Computed values

Al2CoRh (P4/mmm, #123); MACE-MPA-0 (machine-learned potential) (remark: without LO-TO splitting); highest optical phonon frequency at Γ: 367 cm^-1
ordered Ga0.75Al0.25N (Cmmm, #65), at the lattice parameters of Sc3AlN4; PET-MAD-S 1.6 (machine-learned potential) (remark: without LO-TO splitting); highest optical phonon frequency at Γ: 571 cm^-1
melonite (nickel ditelluride), (0001)-plane biaxial strain: +2%; PBE+D3(BJ) (remark: without LO-TO splitting); highest optical phonon frequency at Γ: 213 cm^-1
NaCl-type hafnium carbide, (001)-plane biaxial strain: -1%; DFT (PBEsol) (remark: without LO-TO splitting); highest optical phonon frequency at Γ: 480 cm^-1
Ge3MnSSe3 (R3m, #160); SevenNet-0 (machine-learned potential) (remark: doubtful: it relaxed to a cell whose proportions differ from the given one's by over 8%; without LO-TO splitting); highest optical phonon frequency at Γ: 226 cm^-1
CV2 (P-3m1, #164), (0001)-plane biaxial strain: +0.75%; MACE-MPA-0 (machine-learned potential) (remark: without LO-TO splitting); highest optical phonon frequency at Γ: 551 cm^-1
delafossite CuAlO2 (R-3m); r2SCAN meta-GGA (remark: without LO-TO splitting); highest optical phonon frequency at Γ: 778 cm^-1; vs expt.: highest zone-centre phonon 767.2 cm⁻¹ (rhombohedral delafossite, Raman spectroscopy)
2H-silicon carbide, (0001)-plane biaxial strain: +0.75%; DFT (PBEsol) (remark: without LO-TO splitting); highest optical phonon frequency at Γ: 822 cm^-1; vs expt.: unstrained SiC (3C (zinc blende), F-43m): highest zone-centre phonon 797.5 cm⁻¹ (292 K, FTIR reflectance)
ClN2ScV2 (P-6m2, #187); PET-MAD-S 1.6 (machine-learned potential) (remark: without LO-TO splitting); highest optical phonon frequency at Γ: 523 cm^-1
SnSiGe2 (P-4m2); DFT (PBE) (remark: without LO-TO splitting); highest optical phonon frequency at Γ: 352 cm^-1
ReSeTe (P-6m2, #187); optB88-vdW (remark: without LO-TO splitting); highest optical phonon frequency at Γ: 241 cm^-1
indium arsenide; PBE+D3 (remark: without LO-TO splitting); highest optical phonon frequency at Γ: 205 cm^-1; vs expt.: highest zone-centre phonon 217 cm⁻¹ (at room temperature, by Raman scattering)
ordered In0.5Ga0.5N (P3m1, #156), (0001)-plane biaxial strain: -1.5%; DFT-LDA (remark: without LO-TO splitting); highest optical phonon frequency at Γ: 683 cm^-1
LiH (Fm-3m), +1.8% shear strain between [110] and [001]; DFT (PBEsol) (remark: without LO-TO splitting); highest optical phonon frequency at Γ: 630 cm^-1; vs expt.: unstrained LiH (Fm-3m): highest zone-centre phonon 592 cm⁻¹ (zone-centre TO phonon)
CoCu (P-6m2); MACE-MPA-0 (machine-learned potential) (remark: without LO-TO splitting); highest optical phonon frequency at Γ: 245 cm^-1
HfTaTi6Si8 (Pmm2); SevenNet-l3i5 (machine-learned potential) (remark: without LO-TO splitting); highest optical phonon frequency at Γ: 354 cm^-1